Calculated properties

Task: estimate the LDA result for K<sub>4</sub>NaLiB<sub>2</sub>P<sub>4</sub> (space group No. 8) (external pressure of 1 GPa).
Answer: m<sub>e</sub>* 0.86 mₑ

Task: estimate the r2SCAN result for magnesium cadmium zinc oxide (MgCdZn<sub>2</sub>O<sub>4</sub>) (space group No. 160) (+2% [0001] uniaxial strain).
Answer: average transverse strain -0.609 %

Task: estimate the r2SCAN result for ruthenium nickel silicide (Ru<sub>2</sub>NiSi<sub>2</sub>) (space group No. 107).
Answer: volume per atom 12.1 Å^3/atom

Task: estimate the PBEsol result for magnesium rhodium cobalt carbide (MgRhCo<sub>2</sub>C) (space group No. 123) ((001)-plane biaxial strain: +0.75%).
Answer: out-of-plane strain ε<sub>⊥</sub> for the (001) orientation -0.356 %

Q: What does r2SCAN give for intermetallic Ba<sub>4</sub>Ni (space group No. 43)?
A: The volume per atom is 51.8 Å^3/atom.

Q: What does GW (G0W0 from HSE06) give for hafnium tin platinum sulfide (HfSn<sub>2</sub>PtS<sub>8</sub>) (space group No. 156)?
A: The strong-absorption onset (α = 10 μm⁻¹) is 2.572 eV, the reflectance R at λ = 589 nm is 27.85 %, the refractive index at 589 nm is 3.235, the extinction coefficient κ (λ = 589 nm) is 0.000, the refractive index at 193 nm is 2.833 and the extinction coefficient κ (λ = 193 nm) is 1.746.

Q: What does r2SCAN+SOC give for intermetallic HfZr<sub>4</sub>In (space group No. 65)?
A: The N(E) within ~0.2 eV of E<sub>F</sub> is 1.066 states/eV per atom.

Q: What does PBEsol give for barium titanium tin oxide (Ba<sub>2</sub>TiSnO<sub>6</sub>) (space group No. 123) (lattice fixed to that of Ba<sub>2</sub>ZrSnO<sub>6</sub>)?
A: The wavenumber of the lowest-lying optical phonon at the Brillouin zone centre (negative if imaginary) is -333.0 1/cm, the mean electronic dielectric constant ε<sub>∞</sub> is 5.758 and the zero-frequency electronic refractive index (directional average) is 2.400.

Q: What does HSE06 give for scandium gallium aluminum nitride (ScGaAl<sub>2</sub>N<sub>4</sub>) (space group No. 1)?
A: The ΔH<sub>f</sub> is -1.28 eV/atom.

Q: What does r2SCAN give for RbAlSe2O8 (space group P-3m1) (at 8 GPa) (remark: doubtful)?
A: The hole conductivity effective mass (directional harmonic mean) is 2.963 mₑ.

Q: What does HSE06 give for PdInSb4 (space group P4/mmm)?
A: The calculated electronic band gap is 0.00 eV.

Task: estimate the r2SCAN result for LiNbO3-type ZnSnO3 (space group R3c) (-0.75% biaxial strain in the (11-20) plane).
Answer: m<sub>e</sub>* 0.22 mₑ

Task: estimate the MACE-MPA-0 (machine-learned potential) result for CoNi3Cu4 (space group Cmm2) (remark: without LO-TO splitting).
Answer: highest-frequency Γ mode without LO–TO splitting 259 1/cm

Q: What does HSE12s give for C<sub>7</sub>H<sub>6</sub>N<sub>4</sub>Se<sub>3</sub> (space group No. 2)?
A: The calculated electronic band gap is 2.48 eV.

Q: What does vdW-DF3-opt1 give for intermetallic La<sub>2</sub>Cu<sub>2</sub>AlGa<sub>5</sub> (space group No. 38)?
A: The N(E) within ~0.2 eV of E<sub>F</sub> is 0.365 states/eV per atom.

Task: estimate the PBEsol result for thallium copper titanium selenide (TlCuTiSe<sub>3</sub>) (space group No. 11).
Answer: ΔH<sub>f</sub> -0.73 eV/atom

Task: estimate the MACE-MPA-0 (machine-learned potential) result for intermetallic BaSmPt<sub>4</sub> (space group No. 216).
Answer: ΔH<sub>f</sub> -0.84 eV/atom

Q: What does SevenNet-l3i5 (machine-learned potential) give for Ti<sub>4</sub>BC (space group No. 74) (external pressure of 16 GPa)?
A: The volume per atom is 12.2 Å^3/atom.

Task: estimate the LDA result for intermetallic Pt<sub>2</sub>NiSn (space group No. 123).
Answer: N(E) within ~0.2 eV of E<sub>F</sub> 0.386 states/eV per atom and average electron speed at the Fermi level 2.404 10⁵ m/s

Q: What does PBEsol give for barium strontium titanium oxide (BaSrTi<sub>2</sub>O<sub>6</sub>) (space group No. 160)?
A: The volume per atom is 12.2 Å^3/atom.

Q: What does SevenNet-l3i5 (machine-learned potential) give for cubic double perovskite Ba<sub>2</sub>ZnWO<sub>6</sub>?
A: The VRH shear modulus G is 44.37 GPa, the E<sub>VRH</sub> is 118.8 GPa, the elastic stiffness constant C<sub>11</sub> is 151.6 GPa, the elastic stiffness constant C<sub>12</sub> is 107.9 GPa, the elastic stiffness constant C<sub>44</sub> is 71.05 GPa and the isotropic Poisson ratio (VRH) is 0.338.

Task: estimate the rVV10 result for C6H2B2Cl2O4 (space group P-1) (at 6 GPa).
Answer: m<sub>e</sub>* 1.18 mₑ

Q: What does SCAN+rVV10 give for Hf<sub>2</sub>ZrSe<sub>4</sub>Te<sub>2</sub> (space group No. 164)?
A: The volume per atom is 27.1 Å^3/atom.

Task: estimate the BEEF-vdW result for zirconium hafnium tin sulfide (ZrHfSnS<sub>6</sub>) (space group No. 156).
Answer: volume per atom 24.8 Å^3/atom

Q: What does r2SCAN give for Hf2GaC (space group R3m) (at 6 GPa)?
A: The average electron speed at the Fermi level is 6.340 10⁵ m/s.

Task: estimate the PBEsol result for RhPd4Zn5 (space group P4/mmm) (+1% uniaxial strain along [001]).
Answer: N(E) within ~0.2 eV of E<sub>F</sub> 0.283 states/eV per atom, strain energy E<sub>s</sub> 0.576 meV atom⁻¹ and axial stress under uniaxial loading (tensile positive) 1.309 GPa

Q: What does rigid-ion Morse (force field) give for BaCu2O2 (space group I41/amd) (-3% biaxial strain in the (110) plane) (remark: doubtful: it relaxed to a cell whose proportions differ from the given one's by over 8%)?
A: The volume per atom is 15.8 Å^3/atom.
As measured, unstrained BaCu2O2 (I41/amd) has a volume of 16.48 Å³/atom (diffraction).

Q: What does PET-OMat-S (machine-learned potential) give for strontium palladium oxide (SrPd<sub>2</sub>O<sub>6</sub>) (space group No. 162)?
A: The elastic stiffness constant C<sub>44</sub> is 35.18 GPa, the isotropic Poisson ratio (VRH) is 0.334, the polycrystalline P-wave velocity is 5.045 km s⁻¹, the transverse sound velocity v<sub>t</sub> of the polycrystalline aggregate is 2.519 km s⁻¹ and the θ<sub>D</sub> from the mean sound velocity is 346.7 K.

Q: What does r2SCAN+rVV10 give for platinum selenide (Pt<sub>2</sub>Se<sub>3</sub>) (space group No. 63)?
A: The ΔH<sub>f</sub> is -0.24 eV/atom.

Q: What does r2SCAN+rVV10 give for Mg<sub>2</sub>CdGeS<sub>4</sub> (space group No. 8)?
A: The N(E) within ~0.2 eV of E<sub>F</sub> is 0.012 states/eV per atom.

Task: estimate the HSE06 result for IrIn4 (space group Im-3m) (remark: without LO-TO splitting).
Answer: highest-frequency Γ mode without LO–TO splitting 217 1/cm

Task: estimate the r2SCAN result for indium telluride (In<sub>2</sub>Te<sub>3</sub>) (space group No. 109).
Answer: ΔH<sub>f</sub> -0.44 eV/atom
When In2Te3 (β, F-43m) is measured, the formation enthalpy is -199 kJ/mol.